{"formula": "Rb5As4", "sg": "C2/m", "xc": "r2SCAN", "computed energy gap [eV]": 0.0}
{"formula": "RbHTeO3", "sg": "#1", "xc": "PBE0", "mean atomic volume [Å3/atom]": 19}
{"formula": "CsBeAs", "sg": "#194", "xc": "r2SCAN+rVV10", "mean atomic volume [Å3/atom]": 26}
{"formula": "HgUO4", "sg": "#65", "xc": "r2SCAN+rVV10", "mass density [g/cc]": 9.21, "atomisation energy per atom [eV atom⁻¹]": 5.34}
{"formula": "SbTe", "sg": "#225", "xc": "r2SCAN+rVV10", "total magnetic moment per atom [Bohr magnetons per atom]": 0.0}
{"formula": "Hg3CdAs2I2", "sg": "#26", "xc": "r2SCAN+rVV10", "total magnetic moment per atom [Bohr magnetons per atom]": 0.0}
{"formula": "fct CoPt", "xc": "r2SCAN", "mean atomic volume [Å3/atom]": 13, "experimental value": "volume = 13.34 Å³/atom (diffraction)"}
{"formula": "LaPt3", "sg": "#221", "case": "compare: elements", "xc": "RPBE", "E_g (RPBE) [eV]": 0.00}
{"formula": "sodium peroxide", "sg": "#189", "xc": "HSE06", "computed energy gap [eV]": 4.0}
{"formula": "V2H", "sg": "P42/nnm", "xc": "r2SCAN", "E_form [eV atom⁻¹]": -0.2}
{"formula": "Zr2HI3Br3", "sg": "#38", "xc": "optB86b-vdW", "mass density [g/cc]": 4.81, "ΔE vs. competing phases [meV atom⁻¹]": 65, "DOS at E_F [per eV per atom]": 0.15}
{"formula": "Rb2H2TeSe", "sg": "#26", "xc": "r2SCAN+rVV10", "computed min. direct gap [eV]": 2.69}
{"formula": "Li3AgAl4Te8", "sg": "#81", "xc": "HSE06", "computed energy gap [eV]": 3.0}
{"formula": "GaAsBr", "sg": "P-3m1", "xc": "r2SCAN+rVV10", "DOS effective mass of electrons m_de [m_e]": 0.43, "minimum directional electron effective mass [m_e]": 0.11, "largest principal value of the conduction-band effective mass tensor [m_e]": 15.3, "vertical energy gap from the conduction band edge to the next band up [eV]": 1.01, "hole density-of-states effective mass [m_e]": 1.41, "lowest hole effective mass in any crystal direction [m_e]": 0.44}
{"formula": "CaCl2-type CaBr2", "sg": "Pnnm", "xc": "r2SCAN", "remark": "without LO-TO splitting", "highest phonon wavenumber at q = 0 (without LO–TO splitting) [cm^-1]": 211}
{"formula": "TiSnO4", "sg": "#30", "xc": "r2SCAN", "total magnetic moment per atom [Bohr magnetons per atom]": 0.0}